With MEAM (force field), we obtain for L10 NiMn (P4/mmm, tetragonal) an average volume per atom of 11.7 Å3/atom. As measured, NiMn (P4/mmm) has a volume of 11.89 Å³/atom (diffraction).
Calculations on YAuTi2O6 (Pmn21) with DFT (r2SCAN) yield an average volume per atom of 11.9 Å3/atom.
Calculations on tetrairon nitride (Pm-3m, cubic) with DFT-PBEsol yield a crystallographic density D_x of 7.783 g/cm^3, an average nearest-neighbor distance of 2.003 Å, a unit-cell edge length a of 3.700 Å and a mean distance between the Fe site and its first-shell neighbors of 2.361 Å. Experiment gives it a density of 7.21 g/cm³ (roaldite, γ') and a = 3.795 Å (antiperovskite, bulk).
Calculations on Al2PAs (F-43m) (on the lattice of Ga2PAs) with PBE0@PBE yield a calculated E_g of 2.71 eV.
Calculations on In5PAs4 (I-4, tetragonal) ((001) in-plane biaxial strain of +2%, no out-of-plane cell relaxation) with SevenNet-0 (machine-learned potential) (remark: without LO-TO splitting) yield a highest Γ-point phonon frequency of 267 cm⁻¹.
With DFT (LDA), we obtain for CrCuK4S4 (I222, orthorhombic) (ε_biax = +1% in the (001) plane) an average volume per atom of 24.0 Å3/atom.
Calculations on Al10CuPt4 (I4/mmm, tetragonal) (uniaxial strain ε = +1.2% along [110]) with SevenNet-l3i5 (machine-learned potential) yield an average volume per atom of 17.3 Å3/atom.
With DFT (LDA), we obtain for zinc telluride (ε_biax = +1% in the (111) plane) a calculated E_g of 1.20 eV. Experimentally, unstrained ZnTe (F-43m) has a band gap of 2.26 eV (bulk).
With PET-MAD-S 1.6 (machine-learned potential), we obtain for TaHf2CN2 (Pm, monoclinic) a B_0 of 237 GPa.
With MACE-MPA-0 (machine-learned potential), we obtain for hcp rhodium (P6_3/mmc, hexagonal) a softest optical mode frequency at q = 0 (negative if unstable) of 125.2 cm⁻¹.
With PET-OMat-S (machine-learned potential), we obtain for Ni6PdCo (P4/mmm, tetragonal) a B_0 of 195 GPa.
Calculations on Pb6S3Se2Te (P2/m, monoclinic) with DFT (LDA) (remark: doubtful: it includes the strain energy of another functional's geometry) yield a ΔE_f of -0.50 eV per atom.
With DFT (r2SCAN), we obtain for barium aluminum tantalate (Fm-3m, cubic) (remark: doubtful) a harmonic average of the effective mass of holes over crystal directions of 1.229 mₑ.
Calculations on 1T-FeCl2 (P-3m1) (-3% biaxial strain in the (0001) plane) with rev-vdW-DF2 yield an out-of-plane strain ε_⊥ for the (0001) orientation of 2.174 %.
Calculations on EuGe2-type barium disilicide (1 GPa) with revPBE yield a calculated E_g of 0.00 eV. When BaSi2 (Pnma) at ambient pressure is measured, the band gap is 1.24 eV (diffuse reflectance).
Calculations on Mg6SSe5 (R3, rhombohedral) with SevenNet-l3i5 (machine-learned potential) (remark: without LO-TO splitting) yield a highest Γ-point phonon frequency of 304 cm⁻¹.